Crystal; Symmetry; Case; experimental value; Method; Volume [Å³/atom]
orthorhombic Sc2Cr3Si5; Ibam; -; -; DFT (PBE); 14.8
hexagonal Fe3Zn6Al4; P63/mmc; -; -; DFT (PBE); 14.4
rhombohedral InGaSeTe; R3m; biaxially strained by -1.2% in the (0001) plane; -; PBE+D3(BJ); 29.1
trigonal Sn5SiGe6; P3m1; biaxially strained by -1% in the (11-20) plane; -; MS2; 27.0
rhombohedral ordered In0.5Al0.5N; R3m; +0.8% axial strain in the [0001] direction; -; revTPSS; 13.1
monoclinic CsKGe2Br6; Pm; -2% axial strain in the [100] direction; -; DFT (r2SCAN); 36.3
rhombohedral PbZnTe2; R-3m; -; -; DFT (LDA); 26.8
TiTaWAl9; Fmm2; -; -; DFT (PBEsol); 15.3
monoclinic GeSi2N4; Pm; +0.8% axial strain in the [001] direction; -; GFN1-xTB (tight binding); 11.8
hexagonal BaPd5; P6/mmm; -; -; DFT (LDA); 18.3
orthorhombic Sr2PbO4; Pbam; -; volume 15.47 Å³/atom (diffraction); DFT (r2SCAN); 15.8
rhombohedral GeCr2SiTe6; R3; -; -; rVV10; 28.7